First-principles data

Formula	Symmetry	Case	Method	Calculated band gap Eg [eV]	experiment
chalcopyrite CuGaSe2	I-42d	+2% biaxial strain in the (001) plane	DFT-PBE	0.00	unstrained CuGaSe2 (chalcopyrite, I-42d): band gap 1.66 eV
PbSrZr2O6	Cmmm, no. 65	in the unit cell of BaSrZr2O6	MS2	3.24	-
ScTaB4	Pmmm	-	DFT-PBE	0.00	-
CdZn3S2Te2	Cmm2, no. 35	P2 site ordering	DFT-PBE	0.78	-
AlH3	R-3c, no. 167	(10-10) biaxial strain, ε = -1.5%	HSE06@PBE	3.83	unstrained AlH3 (R-3c): optical gap 3.72 eV (powder, UV-vis diffuse reflectance absorption edge)
TiMoRe2	Fm-3m, no. 225	(110) biaxial strain, ε = -3%	DFT-PBEsol	0.00	-
CuBr-V	-	P = 2 GPa	GFN1-xTB (tight binding)	1.13	CuBr (cubic, F-43m) at ambient pressure: band gap 2.94 eV (300 K, direct)
KLiNb2O6	C2	+0.8% biaxial strain in the (001) plane	HSE06@PBE	5.57	-
CdHgZnS3	Imm2, no. 44	-	DFT-HSE06	1.82	-
LiLaCdSb2	Pmmm, no. 47	P = 5 GPa	DFT-r2SCAN	0.00	-
baddeleyite TiO2	-	-	DFT-PBEsol	2.20	TiO2 (phase not stated): band gap 3.22 eV
Zr3SiGe2O12	P2, no. 3	-	DFT-PBE	4.51	-
TiTaSiGe	Cm, no. 8	under +1.8% shear between [001] and [010]	DFT-PBE	0.00	-
YLaSi2O7	C2, no. 5	-	HSE06@PBE	6.65	-
alpha-PbO	-	-	rev-vdW-DF2	1.31	band gap 1.92 eV (α-PbO litharge, tetragonal)
CdB2HfO6	R-3, no. 148	-	DFT-PBE	4.02	-